Computed values

crystal; space group; case; method; remark; result; lab value
PtCu3; No. 10; -; DFT-PBE; -; volume 13.2 Å³/atom; -
MoO3; No. 63; -; PBE0; -; calculated band gap 1.79 eV; MoO3 (α): band gap = 3.0 eV (approximate, reported values vary from 2.7 to 3.2 eV)
h-BN; -; uniaxial strain ε = +2% along [1-100]; GFN1-xTB (tight binding); -; volume 9.3 Å³/atom; unstrained BN (P63/mmc): volume = 9.04 Å³/atom (diffraction)
Nb4N5; I4/m; -3% biaxial strain in the (100) plane; DFT (LDA); -; density of states within about 0.2 eV of the Fermi level 0.220 states/eV per atom; -
CsY2CAs; No. 99; biaxial ε_∥ = +1%, (001) plane; revTPSS; -; calculated band gap 0.44 eV; -
ScYAl2O6; No. 164; -; DFT-r2SCAN; -; volume 11.0 Å³/atom; -
Sn2Zn2S3Se; P3m1; -; DFT-PBEsol; -; "density 4.358 g/cm³; mean distance to the nearest neighbour 2.454 Å; lattice constant a 3.813 Å; lattice constant c 16.44 Å; mean distance from the Sn site to its 4 nearest neighbours 2.899 Å"; -
WNbV2O8; No. 65; -; PET-OMat-S (machine-learned potential); "doubtful: it relaxed to a cell whose proportions differ from the given one's by over 8%; without LO-TO splitting"; highest zone-center phonon frequency 787 cm-1; -